Calculations on AuAsO4 [#82] with PBEsol yield a B0 of 52 GPa.
With r2SCAN, we obtain for Sc2HfTaO [#123] a ΔHf of -1.1 eV/atom.
Calculations on chalcopyrite silver gallium selenide [#122] (uniaxial strain ε = +1.6% along [110]) with r2SCAN yield a ΔE vs. the undeformed cell of 1.026 meV atom⁻¹ and a longitudinal stress in uniaxial tension (+) or compression (−) of 0.825 GPa.
With HSE06, we obtain for zinc metavanadate (ZnV2O6) [#38] ((001) plane strained biaxially by -1%) a calculated min. direct gap of 3.245 eV. In the lab, unstrained ZnV2O6 (C2/m) shows a smallest direct gap of 2.6 eV (powder, diffuse reflectance).
Calculations on Al2NP [#160] (2.5 GPa) with revTPSS yield a cell volume per atom of 15 Å³/atom.
Calculations on Be2Cd3STe4 [#44] (8 GPa) with WC yield a calculated min. direct gap of 1.127 eV.
Calculations on ZrIr2Ga [#139] with LDA yield a ΔHf of -0.8 eV/atom.
Calculations on BiSbS2Te [#8] with r²SCAN+D3(BJ) (remark: doubtful) yield a direction-averaged optical dielectric constant of 17.35 and a mean long-wavelength refractive index of 4.165.
Calculations on MoAl [#227] with r2SCAN (remark: doubtful) yield an average band velocity magnitude at EF of 4.580 10⁵ m/s.
Calculations on Ta3Ni2 [#139] with PBEsol (remark: doubtful: it relaxed to a cell whose proportions differ from the given one's by over 8%) yield a cell volume per atom of 15 Å³/atom.
Calculations on LuGaAl2O6 [#160] with r2SCAN (remark: without LO-TO splitting) yield a maximum zone-center phonon frequency (no LO-TO splitting) of 733 1/cm.
With LAK, we obtain for Nb2SiC [#194] (in the Nb2GaC lattice) an average DOS within approximately ±0.2 eV of the Fermi level of 0.519 states/eV per atom.
With Hartree-Fock, we obtain for Hf2ZrS3Se3 [#156] (0.5 GPa) a calculated band gap of 6.7 eV.
With PBEsol, we obtain for Ag2TeO4 [Fddd] a cell volume per atom of 15 Å³/atom.
Calculations on Cu2ZnGeSe2S2 [#5] with SevenNet-l3i5 (machine-learned potential) yield a cell volume per atom of 21 Å³/atom.
With PBEsol, we obtain for rutile-type osmium dioxide an e-ph resistivity at 300 K (I ∥ ab) of 27.96 uOhm cm, a c-axis electron-phonon resistivity at 300 K of 32.97 uOhm cm, a λe-ph of 0.489 and a mean free path le of conduction electrons at 300 K of 6.703 nm. In the lab, it shows a resistivity of 30.7 μΩ cm (295 K) and a resistivity of 60 μΩ cm (single crystal, 300 K, approximate).
With PET-OMat-S (machine-learned potential), we obtain for La3InS [Pm-3m] an isotropic shear modulus μ (Hill approximation) of 25.18 GPa, an E_Hill of 64.73 GPa, a C11 of 125.0 GPa, a C12 of 12.89 GPa, a C44 of 13.74 GPa and a Poisson's ratio (Voigt–Reuss–Hill average) of 0.285.
Calculations on MgScZr2C [#123] with MS-B86bl yield a calculated band gap of 0.0 eV.
With PET-OMAD-S (machine-learned potential), we obtain for Al3InGa2As2P4 [C2] an isotropic shear modulus μ (Hill approximation) of 37.64 GPa, an E_Hill of 96.45 GPa, a highest phonon frequency at q = 0 for the cell used in the calculation of 420.1 1/cm, an alloy formation enthalpy from the I-4m2 parent compounds In2GaAsP2 and Al2GaAsP2 of 2.238 meV atom⁻¹, a Poisson's ratio (Voigt–Reuss–Hill average) of 0.281 and an empirical-model Hv of 5.684 GPa.
Calculations on ZnTlAlSeTe3 [#1] with PET-OMAD-S (machine-learned potential) yield a ΔHf of -0.3 eV/atom.
With HSE06, we obtain for IrIn6 [P4/mmm] (+3% biaxial strain in the (110) plane) a cell volume per atom of 25 Å³/atom.
With HSE06, we obtain for CaZrSb2 [#160] a lowest optical phonon frequency at Γ (imaginary shown as negative) of 112.7 1/cm.
With HSE06, we obtain for Mg2SeTe [P3m1] a calculated min. direct gap of 2.652 eV.
Calculations on MoTaNbC3 [#164] with r2SCAN yield an average DOS within approximately ±0.4 eV of the Fermi level of 0.411 states/eV per atom.
With LDA, we obtain for InAlBAs3 [#8] a hole effective mass (harmonic mean over directions) of 0.108 m_e.
Calculations on rock-salt vanadium carbide [#225] with PBEsol yield a B0 of 329 GPa.
With PBEsol, we obtain for La6As2SbBi3 [#12] (1.5 GPa) an average DOS within approximately ±0.4 eV of the Fermi level of 0.242 states/eV per atom.
Calculations on Nb2Se5 [C2/m] with r2SCAN (remark: doubtful: it relaxed to a cell whose proportions differ from the given one's by over 8%) yield a calculated min. direct gap of 0.476 eV.
With PBEsol, we obtain for Sr3NiO4 [#167] an electron effective mass m* of 2.83 m_e.
Calculations on barium oxide (BaO) [#216] with rigid-ion Morse (force field) yield a cell volume per atom of 29 Å³/atom.
With WC, we obtain for Ga2S2Se [#109] a cell volume per atom of 25 Å³/atom.
Calculations on InB3N4 [#215] ((111) plane strained biaxially by +1%) with SevenNet-0 (machine-learned potential) yield a cell volume per atom of 8 Å³/atom.